DFT results

Task: estimate the r2SCAN+D3(BJ)-ATM result for orthorhombic Zr$_{3}$AlN (Cmcm).
Answer: electronic DOS in a window of about ±0.2 eV centered on the Fermi energy 0.524 states/eV per atom

Task: estimate the PBEsol result for cubic LuF$_{3}$ (lutetium fluoride) (Pm$\bar{3}$m) (uniaxial strain ε = +2.4% along [001]) (remark: without LO-TO splitting).
Answer: ω$_{max}$(Γ) 434 cm⁻¹
Experiment gives unstrained LuF3 (Pnma) a highest zone-centre phonon of 528 cm⁻¹ (295 K, polarized Raman).

Q: What does PBEsol give for rhombohedral Ti$_{3}$MoN$_{4}$ (R$\bar{3}$m)?
A: The E$_{form}$ is -1.56 eV per atom.

Task: estimate the PBEsol result for hexagonal NbNi$_{2}$ (P6$_{3}$/mmc).
Answer: volume per atom 12.5 Å3/atom

Task: estimate the r²SCAN result for AmAs (R-3m) (remark: not the ground state).
Answer: theoretical E$_{g}$ 0.00 eV

Task: estimate the SevenNet-l3i5 (machine-learned potential) result for hexagonal Zn$_{3}$S$_{2}$Te (P6$_{3}$mc).
Answer: single-crystal elastic constant C44 13.58 GPa, VRH Poisson's ratio 0.364, longitudinal wave velocity of the polycrystalline aggregate 4.117 km/s, v$_{t}$ (polycrystal) 1.905 km/s and Debye temperature derived from elastic moduli 223.3 K

Task: estimate the r²SCAN result for TaMo3O8 (R-3).
Answer: net magnetic moment μ 0.58 μB per atom

Task: estimate the SOGGA11 result for cubic Ba$_{2}$NdRuO$_{6}$ (Fm$\bar{3}$m) (remark: doubtful).
Answer: electronic DOS in a window of about ±0.2 eV centered on the Fermi energy 0.963 states/eV per atom and largest local magnetic moment (spin contribution) 2.250 μ_B
Measurements on Ba2NdRuO6 (P21/c) find an ordered moment of 2.3 μB (powder, for Nd, 7 K, neutron diffraction).

Q: What does r²SCAN give for CaZrN2 (R-3m) (P2/m order with 50% unlike pairs)?
A: The volume per atom is 13.3 Å3/atom.

Q: What does optB88-vdW give for tetragonal SrRh$_{4}$P$_{3}$ (P4/mmm) (shear strain of +3.6% between the [110] and [001] directions)?
A: The electronic DOS in a window of about ±0.2 eV centered on the Fermi energy is 0.361 states/eV per atom.

Q: What does RPA@r2SCAN give for tetragonal AgZnTaO$_{4}$ (I$\bar{4}$)?
A: The E$_{form}$ is -1.89 eV per atom.

Q: What does WC give for orthorhombic Hf$_{3}$NiO (Cmcm)?
A: The theoretical E$_{g}$ is 0.00 eV.